CoCr2 (space group No. 227)
functional: LDA
D(E) averaged from about 0.2 eV below to about 0.2 eV above EF: 1.084 states/eV per atom

Cu4Ti3Co (space group No. 99), +3.6% shear strain between [110] and [001]
functional: r²SCAN
D(E) averaged from about 0.2 eV below to about 0.2 eV above EF: 0.953 states/eV per atom
strain-induced change in total energy: 3.841 meV/atom
shearing stress (τ): 2.599 GPa

AlRhRuTi (space group No. 216), +2.4% biaxial strain in the (110) plane, other dimensions held
functional: r²SCAN
D(E) averaged from about 0.2 eV below to about 0.2 eV above EF: 0.059 states/eV per atom
strain-induced change in total energy: 23.95 meV/atom
average in-plane stress (σxx + σyy)/2 (tensile > 0): 11.36 GPa

Co5IrMo2 (space group No. 38)
functional: r²SCAN
D(E) averaged from about 0.2 eV below to about 0.2 eV above EF: 0.577 states/eV per atom
electron spin polarization in an energy window around EF: 17.15 %
largest on-site spin moment: 1.145 μ_B

Co2NiGe2 (space group No. 127), at 20 GPa
functional: r²SCAN
D(E) averaged from about 0.2 eV below to about 0.2 eV above EF: 0.603 states/eV per atom

Pt2Fe5Pd (space group Imm2)
functional: HISS
D(E) averaged from about 0.2 eV below to about 0.2 eV above EF: 0.301 states/eV per atom
electron spin polarization in an energy window around EF: -21.97 %
largest on-site spin moment: 3.349 μ_B

Al2CoPd6 (space group No. 69), -1% biaxial strain in the (001) plane
functional: r²SCAN
remark: doubtful: the cells may be in different spin or electronic states, so their differences needn't come from the stated change
D(E) averaged from about 0.2 eV below to about 0.2 eV above EF: 0.581 states/eV per atom
electron spin polarization in an energy window around EF: -49.37 %
largest on-site spin moment: 2.111 μ_B

Zr2Hf3C4N (space group No. 160)
functional: r²SCAN
D(E) averaged from about 0.2 eV below to about 0.2 eV above EF: 0.146 states/eV per atom

Mn4GaGe3 (space group R3)
functional: OFR2
D(E) averaged from about 0.2 eV below to about 0.2 eV above EF: 0.475 states/eV per atom
electron spin polarization in an energy window around EF: -51.45 %
largest on-site spin moment: 2.544 μ_B

Cu2USi2 (space group No. 129)
functional: HSE06
D(E) averaged from about 0.2 eV below to about 0.2 eV above EF: 0.236 states/eV per atom
electron spin polarization in an energy window around EF: 24.65 %
largest on-site spin moment: 2.013 μ_B
experiment: Cu2USi2 (I4/mmm): ordered moment 2 μB (for U, neutron powder diffraction)

Ta4NbMo5 (space group P4/mmm)
functional: r²SCAN
D(E) averaged from about 0.2 eV below to about 0.2 eV above EF: 0.652 states/eV per atom

ZnSc3C (space group No. 63)
functional: vdW-DF2
D(E) averaged from about 0.2 eV below to about 0.2 eV above EF: 1.189 states/eV per atom

Fe2CrCSn (space group P4/mmm), +2% biaxial strain in the (001) plane, other dimensions held
functional: r²SCAN
D(E) averaged from about 0.2 eV below to about 0.2 eV above EF: 0.686 states/eV per atom
electron spin polarization in an energy window around EF: -14.56 %
largest on-site spin moment: 2.381 μ_B

Ni2Fe3 (space group No. 139)
functional: r²SCAN+rVV10
D(E) averaged from about 0.2 eV below to about 0.2 eV above EF: 0.914 states/eV per atom
electron spin polarization in an energy window around EF: -72.47 %
largest on-site spin moment: 2.861 μ_B
experiment: Fe0.6Ni0.4 (alloy, Fm-3m): ordered moment 2.44 μB (polycrystal, for Fe, 298 K, disordered, neutron scattering)

TiB (space group Pnma)
functional: mBEEF
D(E) averaged from about 0.2 eV below to about 0.2 eV above EF: 0.467 states/eV per atom

Co2BeSi (space group No. 123)
functional: GW (G0W0 from PBEsol)
D(E) averaged from about 0.2 eV below to about 0.2 eV above EF: 0.409 states/eV per atom
Fermi velocity averaged over the Fermi surface: 2.195 10⁵ m/s

HfNi (space group No. 221), on the lattice of NiTi
functional: PBEsol
D(E) averaged from about 0.2 eV below to about 0.2 eV above EF: 0.800 states/eV per atom
Fermi velocity averaged over the Fermi surface: 5.584 10⁵ m/s
largest on-site spin moment: 0.000 μ_B

VRh3 (space group Pm-3m), +2.4% biaxial strain in the (111) plane
functional: r²SCAN
D(E) averaged from about 0.2 eV below to about 0.2 eV above EF: 0.596 states/eV per atom
Fermi velocity averaged over the Fermi surface: 4.847 10⁵ m/s
strain-induced change in total energy: 27.60 meV/atom
average in-plane stress (σxx + σyy)/2 (tensile > 0): 12.99 GPa

Ni3Sb4 (space group No. 12), at 7.5 GPa
functional: PBEsol
D(E) averaged from about 0.2 eV below to about 0.2 eV above EF: 0.459 states/eV per atom

Ga2TeS (space group P4/mmm)
functional: PBEsol
D(E) averaged from about 0.2 eV below to about 0.2 eV above EF: 0.343 states/eV per atom
Fermi velocity averaged over the Fermi surface: 9.018 10⁵ m/s

CdSbAs (space group No. 156)
functional: HSE06
D(E) averaged from about 0.2 eV below to about 0.2 eV above EF: 0.300 states/eV per atom

GaNi2Al (space group Fm-3m)
functional: LDA
D(E) averaged from about 0.2 eV below to about 0.2 eV above EF: 0.406 states/eV per atom
Fermi velocity averaged over the Fermi surface: 7.409 10⁵ m/s
Hill shear modulus: 64.78 GPa
polycrystalline Young's modulus (Hill): 173.6 GPa
elastic stiffness c11: 213.5 GPa
elastic stiffness c12: 163.7 GPa

Mn2TaP2 (space group No. 139), on the lattice of ZrMn2P2
functional: PBEsol
D(E) averaged from about 0.2 eV below to about 0.2 eV above EF: 0.982 states/eV per atom

Zr2Te (space group No. 63), -1.5% biaxial strain in the (010) plane
functional: r²SCAN+SOC
D(E) averaged from about 0.2 eV below to about 0.2 eV above EF: 0.566 states/eV per atom

FeW2B2 (space group No. 127), +1.5% uniaxial strain along [001], other dimensions held
functional: LDA
D(E) averaged from about 0.2 eV below to about 0.2 eV above EF: 0.591 states/eV per atom
electron spin polarization in an energy window around EF: -49.20 %
largest on-site spin moment: 1.278 μ_B
strain-induced change in total energy: 3.726 meV/atom
σ (uniaxial, tension positive): 7.413 GPa

In3Ag3Y2Gd (space group No. 38), +1% biaxial strain in the (001) plane
functional: r²SCAN
D(E) averaged from about 0.2 eV below to about 0.2 eV above EF: 0.419 states/eV per atom
electron spin polarization in an energy window around EF: -7.57 %
largest on-site spin moment: 6.872 μ_B

C11b AlCr2 (space group No. 139), at 4 GPa
functional: optB88-vdW
D(E) averaged from about 0.2 eV below to about 0.2 eV above EF: 0.845 states/eV per atom
Fermi velocity averaged over the Fermi surface: 2.781 10⁵ m/s

AlTi4SiC2 (space group No. 187)
functional: AM05
D(E) averaged from about 0.2 eV below to about 0.2 eV above EF: 0.387 states/eV per atom

fluorite-type PtSn2 (space group Fm-3m), +1.5% biaxial strain in the (111) plane
functional: PBEsol
D(E) averaged from about 0.2 eV below to about 0.2 eV above EF: 0.362 states/eV per atom
Fermi velocity averaged over the Fermi surface: 8.574 10⁵ m/s
strain-induced change in total energy: 4.387 meV/atom
average in-plane stress (σxx + σyy)/2 (tensile > 0): 2.102 GPa

Ga4Pt5Mn (space group No. 123)
functional: BEEF-vdW
D(E) averaged from about 0.2 eV below to about 0.2 eV above EF: 0.360 states/eV per atom
electron spin polarization in an energy window around EF: -2.56 %
largest on-site spin moment: 3.883 μ_B

Al3Y2Si2 (space group No. 12), -3.6% biaxial strain in the (100) plane
functional: HSE06
D(E) averaged from about 0.2 eV below to about 0.2 eV above EF: 0.248 states/eV per atom

WSi4C5 (space group P3m1)
functional: HSE06
D(E) averaged from about 0.2 eV below to about 0.2 eV above EF: 0.114 states/eV per atom